{"compound": "BaPtGa", "space_group": "P-6m2", "method": "r2SCAN", "mass per unit volume [g/cm3]": 8.34, "formation energy ΔE_cp relative to the most competing phases [meV/atom]": 90, "atomization energy per atom [eV atom⁻¹]": 4.35, "electronic density of states at the Fermi level N(E_F) [per eV per atom]": 0.68}
{"compound": "Mg3AsN", "space_group": "Cmcm", "system": "neutral N vacancy defect (VN), N-rich", "method": "r2SCAN", "defect formation energy [eV]": 2.83}
{"compound": "LuHf2Pt3Sn2Bi", "space_group": "Cmc21", "system": "(310)-oriented surface", "method": "r2SCAN", "WF [eV]": 3.62}
{"compound": "KTi2S4", "space_group": "P21/m", "method": "r2SCAN", "B_0 [GPa]": 36}
{"compound": "Mg4TiGe3O12", "space_group": "R-3", "method": "r2SCAN", "total magnetic moment per atom [μ_B/atom]": 0.00}
{"compound": "La3Nb8O24", "space_group": "C2/m", "system": "(10-1)-oriented surface", "method": "r2SCAN", "WF [eV]": 3.19}
{"compound": "Mg3Cd3Te2Se4", "space_group": "P-4m2", "system": "(116)-oriented surface", "method": "r2SCAN+rVV10", "surface energy per unit area [J/m2]": 0.48}
{"compound": "PrSiC6", "space_group": "P6/mmm", "system": "(0001) surface", "method": "r2SCAN+D4", "WF [eV]": 3.24}
{"compound": "La7Sc", "space_group": "Cmmm", "method": "r2SCAN", "total magnetic moment per atom [μ_B/atom]": 0.00}
{"compound": "BeSO4", "space_group": "R32", "method": "r2SCAN+rVV10", "mean atomic volume [Å³ per atom]": 14.9, "measured": "BeSO4 (I-4): volume = 11.59 Å³/atom (diffraction)"}
{"compound": "ordered W0.5Mo0.5Se2", "space_group": "Ama2", "method": "r2SCAN+rVV10", "mean atomic volume [Å³ per atom]": 21.6}
{"compound": "Ca23HgSb8(BO3)8", "space_group": "P1", "system": "(1-11)-oriented surface", "method": "r2SCAN", "remark": "may be polar", "surface energy per unit area [J/m2]": 0.87}
{"compound": "CsTa3SnSb2", "space_group": "C2/m", "method": "r2SCAN+rVV10", "G [GPa]": 27, "Young's modulus E [GPa]": 67}
{"compound": "LuScCu4", "space_group": "F-43m", "system": "(100)-oriented surface", "method": "r2SCAN", "E_ad (intact CH4, r2SCAN) [eV]": -0.32}
{"compound": "CdI2-type MnI2", "system": "scheme: MBD-FI, parts: layers", "method": "HSE06+MBD-FI (on r2SCAN+rVV10's structures)", "HSE06 exfoliation energy per unit area with many-body dispersion (MBD-FI) [meV/Å^2]": 10.6}
{"compound": "Lu2PtSi3", "space_group": "P6/mmm", "method": "r2SCAN", "mean atomic volume [Å³ per atom]": 18.5}
{"compound": "YScSe3", "space_group": "R3c", "system": "(11-20)-oriented surface", "method": "r2SCAN", "surface energy per unit area [J/m2]": 0.70}
{"compound": "Ba6La6RhPd24Zn8", "space_group": "Pm-3m", "method": "r2SCAN", "ΔE_f [eV atom⁻¹]": -0.71}
{"compound": "Tl4SnS3", "space_group": "P4/ncc", "method": "r2SCAN", "mass per unit volume [g/cm3]": 7.50, "formation energy ΔE_cp relative to the most competing phases [meV/atom]": 37, "atomization energy per atom [eV atom⁻¹]": 2.98, "measured": "density = 7.85 g/cm³ (directly measured density)"}
{"compound": "GaCrO4", "space_group": "Cmcm", "system": "(111)-oriented surface", "method": "r2SCAN", "surface energy per unit area [J/m2]": 0.43}
{"compound": "Y5Ni2IF", "space_group": "I4/mcm", "method": "r2SCAN", "remark": "the magnetic order is undecided", "total magnetic moment per atom [μ_B/atom]": 0.08}
{"compound": "Mo2SiS6", "space_group": "Cmm2", "method": "r2SCAN+rVV10", "B_0 [GPa]": 34}
{"compound": "ZrInB", "space_group": "R-3m", "system": "no spin", "method": "r2SCAN", "mean atomic volume [Å³ per atom]": 16.5}
{"compound": "Fe9Si12B3O40NH8", "space_group": "P1", "method": "r2SCAN+U+rVV10", "remark": "the magnetic order is undecided", "maximum local moment m_max [μ_B]": 3.46, "magnetization [T]": 0.41, "energy change from FM to the most stable non-FM ordering [meV per magnetic atom]": 0.0}
{"compound": "WMo3N4", "space_group": "P63mc", "system": "(10-10) surface", "method": "PBEsol", "surface energy per unit area [J/m2]": 2.08}
{"compound": "CsTa6Te12", "space_group": "P-1", "method": "r2SCAN+rVV10", "B_0 [GPa]": 19}
{"compound": "Ba4Cu3Si", "space_group": "Amm2", "method": "r2SCAN", "B_0 [GPa]": 22}
{"compound": "KBa31Ti7PN32", "space_group": "P1", "method": "r2SCANh", "mass per unit volume [g/cm3]": 5.63, "formation energy ΔE_cp relative to the most competing phases [meV/atom]": 58}
{"compound": "rhombohedral YOCl", "method": "r2SCAN+U ΔSCF, scaled to measurement", "predicted lowest Ce³⁺ 4f → 5d excitation energy [eV]": 3.22}
{"compound": "IrAsTe", "space_group": "P213", "method": "DD-RSH-CAM with spin-orbit coupling", "theoretical band gap [eV]": 1.18}
{"compound": "K2LiCuTe2", "space_group": "P-4m2", "method": "HSE06+D3", "theoretical band gap [eV]": 2.36}
{"compound": "Ra2Nb2O7", "space_group": "Cmc21", "system": "(010) surface", "method": "r2SCAN+rVV10", "surface energy per unit area [J/m2]": 0.46}